Q: What does RPBE give for zinc-blende CdS in F-43m?
A: The shear modulus (Hill average) is 17.85 GPa, the Young's modulus (Hill average) is 47.68 GPa, the elastic constant C11 is 62.23 GPa, the elastic constant C12 is 41.29 GPa, the elastic constant C44 is 25.52 GPa and the Poisson's ratio (Hill average) is 0.335.
Experimentally, CdS (P63mc) has a Young's modulus of 45 GPa. Experimentally, CdS (hexagonal, P63mc) has a shear modulus of 15 GPa (293 K, polycrystal average from single-crystal data) and a Poisson's ratio of 0.38 (polycrystal, 293 K).

Task: estimate the SevenNet-l3i5 (machine-learned potential) result for CoCu in P-3m1.
Answer: shear modulus (Hill average) 54.36 GPa, Young's modulus (Hill average) 149.6 GPa, elastic constant C11 274.0 GPa, elastic constant C12 183.2 GPa, elastic constant C13 139.1 GPa and elastic constant C33 334.2 GPa

Task: estimate the SevenNet-0 (machine-learned potential) result for Cd4SeS3 in P-43m.
Answer: shear modulus (Hill average) 12.01 GPa, Young's modulus (Hill average) 33.24 GPa and energy of mixing from CdS and CdSe in the F-43m structure 2.984 meV/atom

Task: estimate the MACE-MPA-0 (machine-learned potential) result for Ga2InN6Sc3 in No. 12.
Answer: shear modulus (Hill average) 109.9 GPa, Young's modulus (Hill average) 275.2 GPa and highest zone-centre vibration of the computed cell 530.4 cm⁻¹

Task: estimate the SevenNet-0 (machine-learned potential) result for C2NbSi in No. 186 (remark: doubtful: it relaxed to a cell whose proportions differ from the given one's by over 8%).
Answer: shear modulus (Hill average) 58.61 GPa, Young's modulus (Hill average) 159.1 GPa, elastic constant C11 288.0 GPa, elastic constant C12 142.8 GPa, elastic constant C13 159.0 GPa and elastic constant C33 200.6 GPa

Q: What does PET-OMat-S (machine-learned potential) give for CCr2NNb2 in No. 99?
A: The shear modulus (Hill average) is 136.3 GPa, the Young's modulus (Hill average) is 347.3 GPa, the elastic constant C11 is 409.8 GPa, the elastic constant C12 is 213.1 GPa, the elastic constant C13 is 147.9 GPa and the elastic constant C33 is 466.2 GPa.

Q: What does PET-OMAD-S (machine-learned potential) give for ZrTi2C in P63/mmc?
A: The shear modulus (Hill average) is 49.82 GPa, the Young's modulus (Hill average) is 130.6 GPa, the elastic constant C11 is 232.5 GPa, the elastic constant C12 is 92.50 GPa, the elastic constant C13 is 59.42 GPa and the elastic constant C33 is 170.8 GPa.

Q: What does MACE-MPA-0 (machine-learned potential) give for Cu2OSe in No. 115?
A: The shear modulus (Hill average) is 9.17 GPa, the Young's modulus (Hill average) is 26.46 GPa, the elastic constant C11 is 100.6 GPa, the elastic constant C12 is 49.91 GPa, the elastic constant C13 is 64.47 GPa and the elastic constant C33 is 147.8 GPa.

Task: estimate the PET-MAD-S 1.6 (machine-learned potential) result for InGa3Sb4 in P-43m.
Answer: shear modulus (Hill average) 25.71 GPa, Young's modulus (Hill average) 64.94 GPa, highest zone-centre vibration of the computed cell 209.7 cm⁻¹, energy of mixing from InSb and GaSb in the F-43m structure 16.86 meV/atom, Poisson's ratio (Hill average) 0.263 and Vickers hardness (empirical estimate) 3.883 GPa

Q: What does MACE-MPA-0 (machine-learned potential) give for As2FeRbZr in No. 119 (remark: doubtful: it relaxed to a cell whose proportions differ from the given one's by over 8%)?
A: The shear modulus (Hill average) is 13.51 GPa, the Young's modulus (Hill average) is 34.96 GPa, the elastic constant C11 is 46.80 GPa, the elastic constant C12 is 20.18 GPa, the elastic constant C13 is 18.06 GPa and the elastic constant C33 is 48.54 GPa.

Q: What does PET-MAD-S 1.6 (machine-learned potential) give for α-Sn?
A: The shear modulus (Hill average) is 19.09 GPa, the Young's modulus (Hill average) is 49.08 GPa, the elastic constant C11 is 54.60 GPa, the elastic constant C12 is 29.80 GPa, the elastic constant C44 is 25.51 GPa and the Poisson's ratio (Hill average) is 0.285.
Measurements on Sn (Fd-3m) find a C11 of 69 GPa (gray tin, 300 K), a C12 of 29.3 GPa (inelastic neutron scattering) and a C44 of 36.2 GPa (gray tin, 300 K). Measurements on Sn (I41/amd) find a shear modulus of 18.4 GPa (cast) and a Poisson's ratio of 0.36. Measurements on Sn (tetragonal, I41/amd) find a Young's modulus of 49.9 GPa.

Task: estimate the LDA result for BiSbSnTe4 in No. 160.
Answer: shear modulus (Hill average) 26.68 GPa, Young's modulus (Hill average) 65.96 GPa, elastic constant C11 85.00 GPa, elastic constant C12 20.79 GPa, elastic constant C13 29.00 GPa and elastic constant C33 53.18 GPa

Task: estimate the SevenNet-0+D3(BJ) (machine-learned potential) result for Li2SiGeO5 in Cc.
Answer: shear modulus (Hill average) 37.56 GPa, Young's modulus (Hill average) 95.71 GPa, highest zone-centre vibration of the computed cell 1043 cm⁻¹, energy of mixing from Li2Si2O5 and Li2Ge2O5 in the Ccc2 structure 3.914 meV/atom, Poisson's ratio (Hill average) 0.274 and longitudinal speed of sound in a polycrystal 6.353 km/s

Task: estimate the PBEsol result for diamond-cubic Ge in No. 227 (remark: doubtful: the k-mesh, or the interpolation on it, may be too coarse).
Answer: shear modulus (Hill average) 40.94 GPa, Young's modulus (Hill average) 102.3 GPa, elastic constant C11 109.0 GPa, elastic constant C12 47.48 GPa, elastic constant C44 49.56 GPa and Poisson's ratio (Hill average) 0.249
In experiments on it, the shear modulus is 55.7 GPa (isotropic average), the Young's modulus is 130 GPa, the C11 is 128.5 GPa (cubic, 298 K), the C12 is 48 GPa (single crystal, 300 K), the C44 is 67 GPa (single crystal, 293 K, ultrasonic) and the Poisson's ratio is 0.28.

Task: estimate the GFN1-xTB (tight binding) result for SnSi3 in C2/m.
Answer: shear modulus (Hill average) 36.20 GPa, Young's modulus (Hill average) 94.90 GPa, Poisson's ratio (Hill average) 0.311, Vickers hardness (empirical estimate) 5.466 GPa, longitudinal speed of sound in a polycrystal 6.125 km/s and transverse speed of sound in a polycrystal 3.209 km/s

Task: estimate the PBE result for CeGeNi2Si in No. 107.
Answer: shear modulus (Hill average) 53.26 GPa, Young's modulus (Hill average) 139.9 GPa, elastic constant C11 203.4 GPa, elastic constant C12 76.98 GPa, elastic constant C13 94.94 GPa and elastic constant C33 187.8 GPa

Task: estimate the Stillinger-Weber (force field) result for Cd2HgS2Se in No. 156.
Answer: shear modulus (Hill average) 31.94 GPa, Young's modulus (Hill average) 81.52 GPa, elastic constant C11 106.5 GPa, elastic constant C12 39.36 GPa, elastic constant C13 36.14 GPa and elastic constant C33 109.9 GPa

Q: What does PET-OMat-S (machine-learned potential) give for Ge2NiTi in No. 31?
A: The shear modulus (Hill average) is 31.96 GPa and the Young's modulus (Hill average) is 87.50 GPa.

Task: estimate the PET-MAD-S 1.6 (machine-learned potential) result for Al4As3In2P2Sb in No. 8.
Answer: shear modulus (Hill average) 33.84 GPa, Young's modulus (Hill average) 86.10 GPa, highest zone-centre vibration of the computed cell 412.1 cm⁻¹, energy of mixing from In6P2As3Sb and Al6P2As3Sb in the Cm structure 12.54 meV/atom, Poisson's ratio (Hill average) 0.272 and Vickers hardness (empirical estimate) 5.110 GPa

Task: estimate the PET-MAD-S 1.6+D3(BJ) (machine-learned potential) result for ordered Ga1.5Al0.5NP in No. 8.
Answer: shear modulus (Hill average) 71.54 GPa, Young's modulus (Hill average) 179.3 GPa, Poisson's ratio (Hill average) 0.253, Vickers hardness (empirical estimate) 10.80 GPa, longitudinal speed of sound in a polycrystal 6.949 km/s and transverse speed of sound in a polycrystal 3.995 km/s

Q: What does PET-OMAD-S (machine-learned potential) give for VTaC2 in P-6?
A: The shear modulus (Hill average) is 114.6 GPa, the Young's modulus (Hill average) is 300.0 GPa, the elastic constant C11 is 386.4 GPa, the elastic constant C12 is 210.3 GPa, the elastic constant C13 is 149.0 GPa and the elastic constant C33 is 577.5 GPa.

Q: What does EAM (force field) give for CoPtNi in P3m1?
A: The shear modulus (Hill average) is 57.77 GPa, the Young's modulus (Hill average) is 157.1 GPa, the elastic constant C11 is 288.2 GPa, the elastic constant C12 is 155.9 GPa, the elastic constant C13 is 129.3 GPa and the elastic constant C33 is 280.5 GPa.

Task: estimate the PET-MAD-S 1.6 (machine-learned potential) result for As2Ga6InSb5 in No. 160.
Answer: shear modulus (Hill average) 29.55 GPa, Young's modulus (Hill average) 74.32 GPa, elastic constant C11 94.24 GPa, elastic constant C12 30.37 GPa, elastic constant C13 25.79 GPa and elastic constant C33 107.4 GPa

Task: estimate the PET-MAD-S 1.6 (machine-learned potential) result for InAlGaAs3 in C2221.
Answer: shear modulus (Hill average) 34.67 GPa, Young's modulus (Hill average) 87.92 GPa, highest zone-centre vibration of the computed cell 348.6 cm⁻¹ and energy of mixing from InGa2As3 and InAl2As3 in the I-4m2 structure 1.61 meV/atom